MACE-MPA-0 (machine-learned potential) gives MgSiCSe (R3m) a G<sub>H</sub> of 13.41 GPa, a Young's modulus (Voigt–Reuss–Hill average) of 36.83 GPa, an elastic stiffness constant C<sub>11</sub> of 72.29 GPa, an elastic stiffness constant C<sub>12</sub> of 35.90 GPa, an elastic stiffness constant C<sub>13</sub> of 27.43 GPa and an elastic stiffness constant C<sub>33</sub> of 113.7 GPa. PET-OMAD-S (machine-learned potential) predicts that MnV<sub>3</sub> (Cmmm, #65) (uniaxial strain ∥ [001]: +1.2%) has an E(ε) − E(0) of 0.633 meV per atom and a uniaxial stress σ (positive in tension) of 1.417 GPa. LDA gives GeBiSbS<sub>4</sub> (R3m, #160) (+2% biaxial strain in (0001), no Poisson relaxation) a calculated min. direct gap of 0.437 eV. PBE gives Zn<sub>12</sub>CuNi<sub>2</sub>La<sub>3</sub> (P-62m, #189) a formation energy per atom of -0.26 eV atom⁻¹. MACE-MPA-0 (machine-learned potential) predicts that SnSi<sub>4</sub>C<sub>5</sub> (P3m1, #156) (+1.5% (0001) biaxial strain) has an atomic volume of 11.9 Å³ per atom. MACE-MPA-0 (machine-learned potential) gives monoclinic hafnium tantalum molybdenum silicide HfTaMoSi6 (P2) a formation energy per atom of -0.44 eV atom⁻¹. PBEsol predicts that Ga<sub>2</sub>PdLi (Fm-3m, #225) has an atomic volume of 14.1 Å³ per atom. Experimentally, it has a volume of 13.87 Å³/atom (diffraction). RPBE predicts that Sn<sub>2</sub>Cu<sub>3</sub>Ni<sub>3</sub> (Amm2, #38) (+2.4% biaxial strain in (100), no Poisson relaxation) has an average DOS within approximately ±0.2 eV of the Fermi level of 0.602 states/eV per atom.